orthorhombic BaZnPt2O6 (Amm2, #38) by r²SCAN => enthalpy of formation -1.20 eV per atom
triclinic LiSrCuCl3F3 (P1, #1) by SevenNet-0 (machine-learned potential) (remark: not the ground state) => enthalpy of formation -2.00 eV per atom
Ga5NAs4 (R3m) by r²SCAN => enthalpy of formation -0.28 eV per atom
NaLuPoTe (R-3m), 2 + 2 superlattice by r²SCAN => enthalpy of formation -1.36 eV per atom
tetragonal TiNi3Li2 (P4/mmm, #123) by LDA (remark: doubtful: it includes the strain energy of another functional's geometry) => enthalpy of formation -0.12 eV per atom
rhombohedral Ca2Rh3Cd (R-3m, #166) by HSE => enthalpy of formation -0.42 eV per atom
orthorhombic ScInAuAl (Pmmm, #47) by r²SCAN => enthalpy of formation -0.53 eV per atom
Rh2CdAu3Zn6 (I4mm) by GGA-PBEsol => enthalpy of formation -0.26 eV per atom
Be4ZnS5 (R3m) by r²SCAN => enthalpy of formation -1.16 eV per atom
LaPd2Si (R-3m) by r²SCAN => enthalpy of formation -0.87 eV per atom
SnCdHg3S5 (R3m) by SevenNet-l3i5+D3(BJ) (machine-learned potential) => enthalpy of formation -0.31 eV per atom
hexagonal YAl2 (P6/mmm, #191) by BLYP => enthalpy of formation -0.57 eV per atom [experiment: YAl2 (Fd-3m): formation enthalpy -0.5542 eV/atom (Calvet calorimetry)]
hexagonal Sc2N (P63mc, #186) by HSE => enthalpy of formation -1.36 eV per atom
rhombohedral Ag2MgSnCl6 (R3, #146) by HSE => enthalpy of formation -1.12 eV per atom
hexagonal TaMoRu3Ag3 (P-6m2, #187) by PET-OMAD-S (machine-learned potential) => enthalpy of formation 0.29 eV per atom
rhombohedral HfZrCr3Mo (R3m, #160) by GGA-PBEsol => enthalpy of formation -0.07 eV per atom
Mo2Ru (Fd-3m) by GGA-PBEsol => enthalpy of formation 0.36 eV per atom
orthorhombic La2AlSn (Amm2, #38) by LDA (remark: doubtful: it includes the strain energy of another functional's geometry) => enthalpy of formation -0.60 eV per atom
Mg3CdO4 (Imm2) by MACE-MPA-0 (machine-learned potential) => enthalpy of formation -2.32 eV per atom
LiAg2NbSeS3 (Cm) by optB88-vdW => enthalpy of formation -0.76 eV per atom
TiMo3 (Immm) by AM05 => enthalpy of formation -0.14 eV per atom
tetragonal SrAlGaGe2 (I-4m2, #119) by GGA-PBEsol => enthalpy of formation -0.34 eV per atom
trigonal ordered W0.5Mo0.5Se1.5Te0.5 (P3m1, #156) by r2SCAN+D3(BJ) => enthalpy of formation -0.55 eV per atom
Ca3YLu2Co6 (Cmmm) by GGA-PBEsol => enthalpy of formation 0.17 eV per atom
trigonal Ti3Ta3C2N4 (P3m1, #156) by r2SCAN+SOC => enthalpy of formation -1.32 eV per atom
orthorhombic PtSiGe (Pmn21, #31) by MACE-MPA-0 (machine-learned potential) => enthalpy of formation -0.42 eV per atom
orthorhombic Cu2In4SbAsTe4 (C222, #21) by PBEsol+D3 (remark: doubtful: it includes the strain energy of another functional's geometry) => enthalpy of formation -0.17 eV per atom
orthorhombic ZrNbSi (Ima2, #46) by rSCAN => enthalpy of formation -0.72 eV per atom
HfNi2P2 (P-3m1) by r²SCAN => enthalpy of formation -0.94 eV per atom
tetragonal ordered MnCo2In2.5Ga0.5 (I4/mmm, #139) by GGA-PBEsol => enthalpy of formation 0.10 eV per atom
monoclinic ordered Si0.5Ge2.5N4 (Cc, #9) by r²SCAN (remark: doubtful: two programs disagree under PBEsol) => enthalpy of formation -0.35 eV per atom
monoclinic Hf2ZrSe5S (Cm, #8) by PET-MAD-S 1.6 (machine-learned potential) => enthalpy of formation -1.53 eV per atom